First-principles data

Bi2FeAlO6 (bismuth iron aluminum oxide) [#146] | RPBE (remark: doubtful: it includes the strain energy of another functional's geometry) | formation enthalpy: -1.43 eV per atom
AgHgPS3 [#9] | PET-OMAD-S (machine-learned potential) | formation enthalpy: -0.17 eV per atom
ZrTi3O8 (zirconium titanium oxide) [#115], under 12 GPa pressure | SevenNet-0 (machine-learned potential) | cell volume per atom: 11.8 Å3/atom
ZnCd3Se4 (zinc cadmium selenide) [#215] | r²SCAN | G_Hill: 18.29 GPa | aggregate Young's modulus Y (VRH): 49.40 GPa | C11: 69.36 GPa | C12: 47.86 GPa | C44: 26.11 GPa
intermetallic CoFe [#74] | RPBE (remark: doubtful: it includes the strain energy of another functional's geometry) | E − E(R-3m ordering): 4.941 meV per atom
GeSc2Se2Te2, freestanding sheet | PBE+rVV10L (remark: doubtful) | WF: 5.44 eV
GaAl3P2As2 [#6], +0.8% uniaxial deformation along [001] | GGA-PBEsol | distance from phosphorus to the furthest atom in its first coordination sphere: 2.397 Å | mean strain normal to the load axis: -0.201 %
InGaN2 (indium gallium nitride) [#26] | GGA-PBEsol | cell volume per atom: 13.3 Å3/atom
KLaNb2O6 (potassium lanthanum niobium oxide) [#123] | GGA-PBE | formation enthalpy: -2.77 eV per atom
Hg2SnF6 (mercury tin fluoride) [#162] | r²SCAN | lowest zone-centre optic mode frequency (negative when imaginary): -112.0 1/cm
CdZnTe2 [P-4m2] | PET-MAD-S 1.6 (machine-learned potential) | G_Hill: 18.69 GPa | aggregate Young's modulus Y (VRH): 48.89 GPa | C11: 70.87 GPa | C12: 20.21 GPa | C13: 34.68 GPa | C33: 60.84 GPa
intermetallic Ag2Cu3 [#166] | EAM (force field) | lowest zone-centre optic mode frequency (negative when imaginary): 51.22 1/cm
MoP [I41md], on the lattice of TaP | GGA-PBEsol | density of states within about 0.2 eV of the Fermi energy: 0.655 states/eV per atom | average vF: 3.786 10⁵ m/s
MgCd4S3Se2 [#8] | GGA-PBE | cell volume per atom: 21.4 Å3/atom
Ta4Co7Ge6 (tantalum cobalt germanide) [#229] | MACE-MPA-0 (machine-learned potential) | G_Hill: 101.2 GPa | aggregate Young's modulus Y (VRH): 259.7 GPa | C11: 318.1 GPa | C12: 140.7 GPa | C44: 110.5 GPa | Poisson's ratio (Voigt–Reuss–Hill average): 0.283
Li2TaNbS6 (lithium tantalum niobium sulfide) [#146], -2% equibiaxial strain in (0001) | HSE06@PBE | theoretical Eg (direct): 1.740 eV
α-Si3N4 [P31c] | GGA-PBEsol | theoretical band gap: 4.51 eV [measured: optical gap 5.6 eV (powder, diffuse reflectance edge)]
K4InTaCl12 (potassium indium tantalum chloride) [#166], biaxially strained by +3% in the (0001) plane, cell otherwise fixed | HSE06@PBE | theoretical Eg (direct): 3.456 eV
BaB6 (barium boride) [#221] | GGA-PBE | cell volume per atom: 11.2 Å3/atom [measured: volume 11.11 Å³/atom (diffraction)]
intermetallic TiW [#65] | PET-MAD-S 1.6 (machine-learned potential) | lowest zone-centre optic mode frequency (negative when imaginary): 140.5 1/cm
CsK3Hg4Sb4 (cesium potassium mercury antimonide) [#10], +4.5% [100] uniaxial strain, lateral dimensions fixed | PET-OMat-S (machine-learned potential) | energy relative to the unstrained structure: 12.46 meV per atom | uniaxial stress σ (positive in tension): 2.179 GPa
LuTaO4 [P-4m2] | LAK | cell volume per atom: 11.3 Å3/atom [measured: LuTaO4 (P2/c): volume 11.92 Å³/atom (diffraction)]
intermetallic FeIr [#166], +1.5% equibiaxial strain in (0001) | GGA-PBEsol | net spin moment: 0.00 μB per atom
In2GaAlP4 (indium gallium aluminum phosphide) [#115] | r²SCAN | calculated density: 4.083 g/cm3 | mean distance to the closest neighbouring atom: 2.424 Å | unit-cell parameter a: 4.008 Å | length of lattice vector c: 11.40 Å | avg. NN distance at the P site (4 neighbors): 2.461 Å